Simulation summary

Task: estimate the GGA-PBEsol result for rutile (titanium(IV) oxide) (+0.75% (001) biaxial strain).
Answer: mean atomic volume 10.4 A^3/atom
As measured, unstrained TiO2 (P42/mnm) has a volume of 10.39 Å³/atom (diffraction).

Task: estimate the PW91 result for cubic HfNbO6PbSr [F-43m] (-1.5% (001) biaxial strain, out-of-plane dimension fixed).
Answer: average DOS within approximately ±0.2 eV of the Fermi level 0.315 states/eV per atom

Task: estimate the GGA-PBEsol result for trigonal MgO4Zn3 [P3m1] ([0001] axis strained uniaxially by +1.5%) (remark: doubtful).
Answer: ⟨ε∞⟩ 4.521

Q: What does SCAN give for orthorhombic NbO8TiV2 [Cmm2]?
A: The net magnetic moment μ is 0.25 μB/atom.

Q: What does RPBE give for trigonal strontium magnesium niobate (Sr3MgNb2O9) [P-3m1] ([11-20] axis strained uniaxially by +1%) (remark: doubtful)?
A: The hole effective mass (harmonic mean over directions) is 1.303 m_0.

Task: estimate the GW (G0W0@PBE) result for tetragonal AuKNa2O2 [I4mm] (remark: doubtful: the step to a band edge, which was taken from another method's bands, may not hold here).
Answer: calculated direct band gap 4.022 eV

Q: What does GGA-PBEsol give for monoclinic C6HfNb3Ta2 [Cm] (-1.5% (100) biaxial strain)?
A: The mean atomic volume is 10.9 A^3/atom.

Q: What does GGA-PBEsol give for CuAu-type GaInP2?
A: The formation energy is -0.28 eV/atom.

Q: What does PET-OMat-S (machine-learned potential) give for orthorhombic ClFRb2 [Pma2]?
A: The mean atomic volume is 33.1 A^3/atom.

Task: estimate the HSE result for Cd4SSeTe2 [P3m1] (P3m1 order with 40% unlike pairs).
Answer: calculated Eg 0.94 eV

Task: estimate the PET-OMat-S (machine-learned potential) result for a sheet of MoNbS6W.
Answer: formation energy -0.93 eV/atom

Q: What does HSE give for monoclinic As2LiO7Sc [C2]?
A: The calculated Eg is 5.36 eV.

Q: What does PBEsol+D3(BJ) give for beta-quartz silicon(IV) oxide?
A: The mean atomic volume is 13.6 A^3/atom.
Measurements on it find a volume of 13.23 Å³/atom (diffraction).

Task: estimate the r²SCAN result for a sheet of vanadium trichloride (VCl3).
Answer: net magnetic moment μ 0.50 μB/atom

Task: estimate the r²SCAN result for monoclinic BaP4Pd4Sr [C2/m].
Answer: average DOS within approximately ±0.2 eV of the Fermi level 0.388 states/eV per atom

Task: estimate the rev-vdW-DF2 result for trigonal Ge2SbScTe5 [P3m1] ([1-100] axis strained uniaxially by +1%).
Answer: mean atomic volume 29.3 A^3/atom

Q: What does GGA-PBEsol give for orthorhombic HgNa2O4Si [C2221]?
A: The formation energy is -1.86 eV/atom.

Task: estimate the PBE+U result for Li3Ni3MnO8 [C2/m].
Answer: a 10.19 Å, unit-cell edge length b 5.700 Å, c-axis length 5.831 Å and conventional unit-cell parameter β 124.6 degrees

Q: What does DFT-LDA give for tetragonal GaS2Se2V [P-4m2] (-3% (001) biaxial strain)?
A: The average DOS within approximately ±0.2 eV of the Fermi level is 0.467 states/eV per atom, the near-EF spin polarization is 61.41 % and the maximum atom-resolved spin moment is 1.228 μ_B.

Q: What does MACE-MPA-0 (machine-learned potential) give for trigonal CrMo2N3 [P-3m1]?
A: The lowest zone-center optical phonon frequency (negative if imaginary) is 84.08 cm⁻¹.

Q: What does GLLB-SC give for monoclinic NbO10Sb2Ta [Pm] (+1.5% (100) biaxial strain)?
A: The hole effective mass (harmonic mean over directions) is 2.474 m_0.

Task: estimate the PET-MAD-S 1.6+D3(BJ) (machine-learned potential) result for monoclinic indium(II) selenide (+1.2% (001) biaxial strain).
Answer: mean atomic volume 26.7 A^3/atom

Q: What does PET-OMat-S (machine-learned potential) give for cubic GeTe [Fm-3m] (remark: doubtful: it includes the strain energy of another functional's geometry)?
A: The formation energy is -0.07 eV/atom.
As measured, GeTe (R3m) has a formation enthalpy of -7.8 kcal/mol (298 K).

Q: What does GGA-PBE give for hexagonal Al9HgMnMo [P-6m2]?
A: The average DOS within approximately ±0.4 eV of the Fermi level is 0.607 states/eV per atom.

Task: estimate the GGA-PBE result for tetragonal C2GeMn6Zn [P4/mmm].
Answer: calculated Eg 0.00 eV

Q: What does PET-MAD-S 1.6 (machine-learned potential) give for trigonal Cd6S3Se2Te [P3m1]?
A: The mean atomic volume is 28.0 A^3/atom.

Q: What does revPBE give for B2 AgSc?
A: The average DOS within approximately ±0.2 eV of the Fermi level is 0.830 states/eV per atom, the mean Fermi speed is 4.484 10⁵ m/s, the ħω_p (directional average) is 5.013 eV and the bulk resistivity × MFP, directional mean is 10.27 10⁻¹⁶ Ω m².

Q: What does PW91 give for TaNbS5 [Amm2]?
A: The average DOS within approximately ±0.2 eV of the Fermi level is 0.583 states/eV per atom.

Task: estimate the PBE+D3(BJ) result for AlBP2 [P-3m1].
Answer: density 2.757 g/cm3, mean nearest-neighbour (NN) spacing 2.090 Å, a 3.251 Å and mean distance between the phosphorus site and the 3 closest atoms 2.134 Å

Q: What does HSE give for orthorhombic BN3ScY [Imm2]?
A: The calculated Eg is 1.79 eV.

Task: estimate the PET-OMat-S+D3(BJ) (machine-learned potential) result for C-type lutetium disilicate (remark: without LO-TO splitting).
Answer: highest phonon wavenumber at q = 0 (without LO–TO splitting) 1093 cm⁻¹

Task: estimate the GGA-PBEsol result for sapphire (aluminium oxide).
Answer: mean atomic volume 8.6 A^3/atom
Experimentally, it has a volume of 8.47 Å³/atom (diffraction).